| Formula | Symmetry | experimental value | Theory | Remark | Result |
|---|---|---|---|---|---|
| monoclinic TiMg₂SiO₆ | Cm | - | SevenNet-l3i5 (machine-learned potential) | - | polycrystalline shear modulus in the Voigt-Reuss-Hill approximation 50.50 GPa; isotropic Young's modulus in the Voigt–Reuss–Hill (VRH) scheme 127.8 GPa; Hill-averaged Poisson ratio 0.265; polycrystalline longitudinal elastic wave velocity v_l 6.977 km/s; transverse elastic wave velocity in the polycrystal 3.943 km/s; elastic-constant Debye temperature T_D 582.3 K |
| rock-salt LiCl | Fm3̄m | shear modulus = 20.04 GPa (rock salt, 300 K, Hill average of measured single-crystal constants, ultrasonic pulse), Young's modulus = 47.97 GPa (NaCl structure, polycrystal, 298 K, Voigt-Reuss-Hill average of single-crystal constants, from single-crystal elastic constants), C11 = 49.4 GPa (single crystal, 300 K), C12 = 23.1 GPa (single crystal, 295 K), C44 = 24.89 GPa (NaCl type, single crystal, 299 K, adiabatic) | GGA-PBEsol | - | polycrystalline shear modulus in the Voigt-Reuss-Hill approximation 23.74 GPa; isotropic Young's modulus in the Voigt–Reuss–Hill (VRH) scheme 58.15 GPa; second-order elastic constant C11 63.61 GPa; second-order elastic constant C12 20.98 GPa; second-order elastic constant C44 25.51 GPa |
| orthorhombic In₅P₄As | Imm2 | - | GFN1-xTB (tight binding) | - | polycrystalline shear modulus in the Voigt-Reuss-Hill approximation 23.24 GPa; isotropic Young's modulus in the Voigt–Reuss–Hill (VRH) scheme 62.26 GPa |
| monoclinic InScY₆N₈ | P2/m | - | PET-MAD-S 1.6 (machine-learned potential) | - | polycrystalline shear modulus in the Voigt-Reuss-Hill approximation 109.8 GPa; isotropic Young's modulus in the Voigt–Reuss–Hill (VRH) scheme 266.7 GPa |
| LiSbS2 | R-3m | - | GGA-PBE | - | polycrystalline shear modulus in the Voigt-Reuss-Hill approximation 28.01 GPa; isotropic Young's modulus in the Voigt–Reuss–Hill (VRH) scheme 69.43 GPa; second-order elastic constant C11 98.09 GPa; second-order elastic constant C12 28.69 GPa; second-order elastic constant C13 21.84 GPa |
| cubic Pd₅Zr | F4̄3m | - | PET-OMat-S (machine-learned potential) | - | polycrystalline shear modulus in the Voigt-Reuss-Hill approximation 59.38 GPa; isotropic Young's modulus in the Voigt–Reuss–Hill (VRH) scheme 158.4 GPa; second-order elastic constant C11 228.0 GPa; second-order elastic constant C12 124.3 GPa; second-order elastic constant C44 65.01 GPa; Hill-averaged Poisson ratio 0.334 |
| cubic PtGeAs | F4̄3m | - | MACE-MPA-0 (machine-learned potential) | - | polycrystalline shear modulus in the Voigt-Reuss-Hill approximation 28.65 GPa; isotropic Young's modulus in the Voigt–Reuss–Hill (VRH) scheme 79.62 GPa; second-order elastic constant C11 165.7 GPa; second-order elastic constant C12 97.57 GPa; second-order elastic constant C44 25.51 GPa; Hill-averaged Poisson ratio 0.390 |
| BAlAsBi | R3m | - | PET-OMat-S (machine-learned potential) | - | polycrystalline shear modulus in the Voigt-Reuss-Hill approximation 42.72 GPa; isotropic Young's modulus in the Voigt–Reuss–Hill (VRH) scheme 105.5 GPa; second-order elastic constant C11 129.4 GPa; second-order elastic constant C12 38.74 GPa; second-order elastic constant C13 27.30 GPa; second-order elastic constant C33 152.3 GPa |
| orthorhombic NbCu | Cmcm | - | PET-MAD-S 1.6 (machine-learned potential) | - | polycrystalline shear modulus in the Voigt-Reuss-Hill approximation 43.04 GPa; isotropic Young's modulus in the Voigt–Reuss–Hill (VRH) scheme 118.8 GPa; Hill-averaged Poisson ratio 0.380; polycrystalline longitudinal elastic wave velocity v_l 5.033 km/s; transverse elastic wave velocity in the polycrystal 2.216 km/s; elastic-constant Debye temperature T_D 303.2 K |
| cubic In₃TiN₄ | Pm3̄m | - | SevenNet-l3i5 (machine-learned potential) | - | polycrystalline shear modulus in the Voigt-Reuss-Hill approximation 76.43 GPa; isotropic Young's modulus in the Voigt–Reuss–Hill (VRH) scheme 202.6 GPa; second-order elastic constant C11 306.5 GPa; second-order elastic constant C12 137.1 GPa; second-order elastic constant C44 71.38 GPa |
| rutile SnO₂ | P4₂/mnm | shear modulus = 101.8 GPa (cassiterite (rutile structure), 298 K, isotropic average), Young's modulus = 263 GPa (298 K), C11 = 261.7 GPa (cassiterite (rutile structure), 298 K), C12 = 177 GPa (single crystal, ultrasonic pulse superposition), C13 = 155.5 GPa (single crystal) | RPBE | - | polycrystalline shear modulus in the Voigt-Reuss-Hill approximation 83.60 GPa; isotropic Young's modulus in the Voigt–Reuss–Hill (VRH) scheme 213.8 GPa; second-order elastic constant C11 199.3 GPa; second-order elastic constant C12 126.4 GPa; second-order elastic constant C13 119.0 GPa |
| GaB2AsSb2 | P3m1 | - | PET-OMat-S (machine-learned potential) | - | polycrystalline shear modulus in the Voigt-Reuss-Hill approximation 34.69 GPa; isotropic Young's modulus in the Voigt–Reuss–Hill (VRH) scheme 90.07 GPa; second-order elastic constant C11 114.2 GPa; second-order elastic constant C12 32.63 GPa; second-order elastic constant C13 64.43 GPa; second-order elastic constant C33 136.3 GPa |
| anatase HfO₂ | - | HfO2 (P21/c): shear modulus = 109.2 GPa (powder, sonic resonance at room temperature); HfO2 (monoclinic, P21/c): Young's modulus = 240 GPa (298 K); HfO2 (phase not stated): Poisson's ratio = 0.2 | MACE-MPA-0+D3(BJ) (machine-learned potential) | - | polycrystalline shear modulus in the Voigt-Reuss-Hill approximation 45.41 GPa; isotropic Young's modulus in the Voigt–Reuss–Hill (VRH) scheme 125.0 GPa; energy relative to the P21/c phase 45.08 meV atom⁻¹; Hill-averaged Poisson ratio 0.377; polycrystalline longitudinal elastic wave velocity v_l 5.263 km/s; transverse elastic wave velocity in the polycrystal 2.340 km/s |
| cubic ZnMg₃O₄ | Pm3̄m | - | GGA-PBE | - | polycrystalline shear modulus in the Voigt-Reuss-Hill approximation 114.7 GPa; isotropic Young's modulus in the Voigt–Reuss–Hill (VRH) scheme 278.5 GPa; energy relative to the C2/m phase -0.68 meV atom⁻¹ |
| orthorhombic NbTaSb₂ | Imm2 | - | PET-MAD-S 1.6 (machine-learned potential) | - | polycrystalline shear modulus in the Voigt-Reuss-Hill approximation 54.17 GPa; isotropic Young's modulus in the Voigt–Reuss–Hill (VRH) scheme 141.1 GPa; Hill-averaged Poisson ratio 0.302; polycrystalline longitudinal elastic wave velocity v_l 4.365 km/s; transverse elastic wave velocity in the polycrystal 2.323 km/s; elastic-constant Debye temperature T_D 278.4 K |
| cubic In₃Zr | Pm3̄m | - | PET-MAD-S 1.6 (machine-learned potential) | - | polycrystalline shear modulus in the Voigt-Reuss-Hill approximation 12.48 GPa; isotropic Young's modulus in the Voigt–Reuss–Hill (VRH) scheme 35.25 GPa; second-order elastic constant C11 71.39 GPa; second-order elastic constant C12 64.95 GPa; second-order elastic constant C44 28.02 GPa; Hill-averaged Poisson ratio 0.412 |
| rhombohedral Pb₂SSe | R3̄m | - | GGA-PBEsol | - | polycrystalline shear modulus in the Voigt-Reuss-Hill approximation 31.48 GPa; isotropic Young's modulus in the Voigt–Reuss–Hill (VRH) scheme 79.72 GPa; energy relative to the C2/m phase -2.53 meV atom⁻¹; Hill-averaged Poisson ratio 0.266; polycrystalline longitudinal elastic wave velocity v_l 3.498 km/s |
| rhombohedral HfFeO₃ | R3̄ | - | GGA-PBE | - | polycrystalline shear modulus in the Voigt-Reuss-Hill approximation 26.49 GPa; isotropic Young's modulus in the Voigt–Reuss–Hill (VRH) scheme 75.28 GPa; second-order elastic constant C11 264.0 GPa; second-order elastic constant C12 144.7 GPa; second-order elastic constant C13 112.2 GPa; second-order elastic constant C33 192.3 GPa |
| monoclinic Cd₃SnSe₂Te₂ | C2/m | - | MACE-MPA-0 (machine-learned potential) | - | polycrystalline shear modulus in the Voigt-Reuss-Hill approximation 18.46 GPa; isotropic Young's modulus in the Voigt–Reuss–Hill (VRH) scheme 46.47 GPa |
| orthorhombic LiAgS | Cmcm | - | PET-OMat-S (machine-learned potential) | doubtful: it relaxed to a cell whose proportions differ from the given one's by over 8% | polycrystalline shear modulus in the Voigt-Reuss-Hill approximation 9.64 GPa; isotropic Young's modulus in the Voigt–Reuss–Hill (VRH) scheme 24.83 GPa; Hill-averaged Poisson ratio 0.288; polycrystalline longitudinal elastic wave velocity v_l 2.838 km/s; transverse elastic wave velocity in the polycrystal 1.547 km/s; elastic-constant Debye temperature T_D 188.7 K |
| trigonal PdCoRuSi₆ | P3m1 | - | PET-OMat-S (machine-learned potential) | - | polycrystalline shear modulus in the Voigt-Reuss-Hill approximation 40.64 GPa; isotropic Young's modulus in the Voigt–Reuss–Hill (VRH) scheme 111.6 GPa; second-order elastic constant C11 195.6 GPa; second-order elastic constant C12 121.3 GPa; second-order elastic constant C13 121.2 GPa; second-order elastic constant C33 200.8 GPa |
| orthorhombic Ga₇P₃Sb₄ | Imm2 | - | PET-OMat-S (machine-learned potential) | - | polycrystalline shear modulus in the Voigt-Reuss-Hill approximation 33.43 GPa; isotropic Young's modulus in the Voigt–Reuss–Hill (VRH) scheme 83.27 GPa |
| rhombohedral Al₂GaScO₆ | R3 | - | SevenNet-0 (machine-learned potential) | - | polycrystalline shear modulus in the Voigt-Reuss-Hill approximation 97.32 GPa; isotropic Young's modulus in the Voigt–Reuss–Hill (VRH) scheme 251.7 GPa; second-order elastic constant C11 363.9 GPa; second-order elastic constant C12 162.7 GPa; second-order elastic constant C13 117.7 GPa; second-order elastic constant C33 314.0 GPa |
| orthorhombic Zn₃SSeTe | Imm2 | - | PET-OMAD-S (machine-learned potential) | - | polycrystalline shear modulus in the Voigt-Reuss-Hill approximation 26.47 GPa; isotropic Young's modulus in the Voigt–Reuss–Hill (VRH) scheme 69.29 GPa; Hill-averaged Poisson ratio 0.309; polycrystalline longitudinal elastic wave velocity v_l 4.283 km/s; transverse elastic wave velocity in the polycrystal 2.251 km/s; elastic-constant Debye temperature T_D 263.4 K |
| tetragonal PdCoFe₂ | P4mm | - | MACE-MPA-0 (machine-learned potential) | - | polycrystalline shear modulus in the Voigt-Reuss-Hill approximation 65.97 GPa; isotropic Young's modulus in the Voigt–Reuss–Hill (VRH) scheme 175.1 GPa; second-order elastic constant C11 243.6 GPa; second-order elastic constant C12 96.18 GPa; second-order elastic constant C13 158.3 GPa; second-order elastic constant C33 211.7 GPa |
| rutile NiF2 | P42/mnm | shear modulus = 45.2 GPa (single crystal, Voigt-Reuss-Hill average of measured single-crystal constants), Poisson's ratio = 0.331 (rutile, 300 K, Hill average from single-crystal elastic constants, ultrasonic pulse), longitudinal speed of sound = 6.147 km/s (rutile, 300 K, isotropic Hill average from single-crystal elastic constants, ultrasonic pulse), transverse speed of sound = 3.088 km/s (rutile, 300 K, isotropic Hill average from single-crystal elastic constants, ultrasonic pulse), Debye temperature = 459 K (single crystal, from elastic constants) | PET-OMat-S (machine-learned potential) | - | polycrystalline shear modulus in the Voigt-Reuss-Hill approximation 45.59 GPa; isotropic Young's modulus in the Voigt–Reuss–Hill (VRH) scheme 120.1 GPa; Hill-averaged Poisson ratio 0.317; polycrystalline longitudinal elastic wave velocity v_l 6.046 km/s; transverse elastic wave velocity in the polycrystal 3.131 km/s; elastic-constant Debye temperature T_D 462.2 K |
| InGa2Al3N6 | P31m | - | r²SCAN | - | polycrystalline shear modulus in the Voigt-Reuss-Hill approximation 108.0 GPa; isotropic Young's modulus in the Voigt–Reuss–Hill (VRH) scheme 273.1 GPa; second-order elastic constant C11 349.0 GPa; second-order elastic constant C12 131.0 GPa; second-order elastic constant C13 100.9 GPa |
| zinc-blende SnC | F4̄3m | - | WC | - | polycrystalline shear modulus in the Voigt-Reuss-Hill approximation 83.60 GPa; isotropic Young's modulus in the Voigt–Reuss–Hill (VRH) scheme 204.3 GPa; second-order elastic constant C11 196.2 GPa; second-order elastic constant C12 85.35 GPa; second-order elastic constant C44 110.2 GPa |
| monoclinic Ni₂CoMnB₄ | Pm | - | SevenNet-l3i5 (machine-learned potential) | - | polycrystalline shear modulus in the Voigt-Reuss-Hill approximation 91.39 GPa; isotropic Young's modulus in the Voigt–Reuss–Hill (VRH) scheme 247.2 GPa; Hill-averaged Poisson ratio 0.352; polycrystalline longitudinal elastic wave velocity v_l 7.560 km/s; transverse elastic wave velocity in the polycrystal 3.611 km/s; elastic-constant Debye temperature T_D 601.3 K |
| 1T-HfSe₂ | - | - | rev-vdW-DF2 | - | polycrystalline shear modulus in the Voigt-Reuss-Hill approximation 24.25 GPa; isotropic Young's modulus in the Voigt–Reuss–Hill (VRH) scheme 59.08 GPa; second-order elastic constant C11 120.2 GPa; second-order elastic constant C12 24.16 GPa; second-order elastic constant C13 9.21 GPa |
| trigonal NiPtIr₂ | P3m1 | - | PET-OMat-S (machine-learned potential) | - | polycrystalline shear modulus in the Voigt-Reuss-Hill approximation 91.55 GPa; isotropic Young's modulus in the Voigt–Reuss–Hill (VRH) scheme 246.6 GPa; second-order elastic constant C11 454.7 GPa; second-order elastic constant C12 197.3 GPa; second-order elastic constant C13 179.3 GPa; second-order elastic constant C33 400.6 GPa |
| Ca2TiSiO6 | P4/mmm | Ca2TiSiO6 (Fm-3m): shear modulus = 109 GPa (ultrasonic interferometry) | rigid-ion Morse (force field) | - | polycrystalline shear modulus in the Voigt-Reuss-Hill approximation 111.5 GPa; isotropic Young's modulus in the Voigt–Reuss–Hill (VRH) scheme 281.9 GPa; second-order elastic constant C11 289.7 GPa; second-order elastic constant C12 145.2 GPa; second-order elastic constant C13 154.1 GPa; second-order elastic constant C33 304.8 GPa |